Computed values

- SnGe5C2 in Cmm2, at 4 GPa: DFT (r2SCAN) DOS near EF (about ±0.2 eV) 0.114 states/eV per atom
- Sc₂RuIn in P4/mmm, no. 123, P = 3 GPa: DFT-PBEsol DOS near EF (about ±0.2 eV) 0.361 states/eV per atom, average Fermi velocity 5.409 10⁵ m/s
- Ti₃Sn in Pm3̄n, no. 223: WC (remark: doubtful: the average over energy may be far from the value at the Fermi level itself, and can even change the other way) DOS near EF (about ±0.2 eV) 1.702 states/eV per atom
- Pt₅ZnSe in P4/mmm, no. 123: AM05 DOS near EF (about ±0.2 eV) 0.375 states/eV per atom
- Sc₂AuIn in P4/mmm, no. 123, P = 2 GPa: HISS DOS near EF (about ±0.2 eV) 0.352 states/eV per atom
- palladium in Fm3̄m, no. 225, +1.6% axial strain along [111] at fixed cross-section: rSCAN DOS near EF (about ±0.2 eV) 2.192 states/eV per atom, average Fermi velocity 2.882 10⁵ m/s, ħω_p (directional average) 7.239 eV, basal-plane Drude plasma energy ħω_p 7.346 eV, c-axis Drude plasma frequency 7.020 eV, direction-averaged ρλ 4.448 10⁻¹⁶ Ω m²; vs experimental value: unstrained Pd (Fm-3m): plasma energy 5.46 eV (Drude fit by eye to infrared optical constants), plasma energy 5.5 eV, plasma energy 6.5 eV (crystalline, Drude range up to 0.16 eV, damping 0.16 eV, optical)
- ZrRuAl₂ in Cmcm, no. 63: MGGAC DOS near EF (about ±0.2 eV) 0.776 states/eV per atom
- NbMo₇ in P4/mmm, no. 123: AM05 DOS near EF (about ±0.2 eV) 0.515 states/eV per atom
- TaRu₄CN₄ in P3m1, no. 156, keeping the TaMo₄CN₄ lattice: mBEEF DOS near EF (about ±0.2 eV) 0.759 states/eV per atom
- HfTi₂AlB in P4/mmm, no. 123: r2SCAN+SOC DOS near EF (about ±0.2 eV) 0.540 states/eV per atom
- ordered Zr₂In₀.₅Al₀.₅ in P6̄m2, no. 187: DFT-PBEsol DOS near EF (about ±0.2 eV) 0.983 states/eV per atom, VRH shear modulus G 53.05 GPa, isotropic Young's modulus in the Voigt–Reuss–Hill (VRH) scheme 137.0 GPa, second-order elastic constant C11 184.1 GPa, second-order elastic constant C12 97.34 GPa, second-order elastic constant C13 53.56 GPa
- α-VIr in Cmmm, -1.5% uniaxial strain along [100]: DFT (LDA) (remark: doubtful: the average over energy may be far from the value at the Fermi level itself, and can even change the other way) DOS near EF (about ±0.2 eV) 0.655 states/eV per atom
- Pt in Fm-3m, +2.25% biaxial strain in the (111) plane, other dimensions held: optB86b-vdW DOS near EF (about ±0.2 eV) 1.956 states/eV per atom, average Fermi velocity 3.899 10⁵ m/s, ħω_p (directional average) 8.294 eV, basal-plane Drude plasma energy ħω_p 8.164 eV, c-axis Drude plasma frequency 8.547 eV, direction-averaged ρλ 3.713 10⁻¹⁶ Ω m²; vs experimental value: unstrained Pt (Fm-3m): plasma energy 5.15 eV (Drude fit by eye to infrared optical constants), plasma energy 6.6 eV (300 K, infrared Drude fit); unstrained Pt (fcc, Fm-3m): plasma energy 5.15 eV (optical)
- BaLaTi₂O₅ in P4/mmm, no. 123: DFT-PBEsol DOS near EF (about ±0.2 eV) 0.367 states/eV per atom, VRH shear modulus G 89.23 GPa, isotropic Young's modulus in the Voigt–Reuss–Hill (VRH) scheme 226.3 GPa, second-order elastic constant C11 338.4 GPa, second-order elastic constant C12 129.6 GPa, second-order elastic constant C13 92.62 GPa
- La₂CoGe in R3m, no. 160: BEEF-vdW DOS near EF (about ±0.2 eV) 1.150 states/eV per atom, average Fermi velocity 1.872 10⁵ m/s
- MgLaNiSi₂ in I4̄m2, no. 119: hybrid DFT (HSE06) DOS near EF (about ±0.2 eV) 0.219 states/eV per atom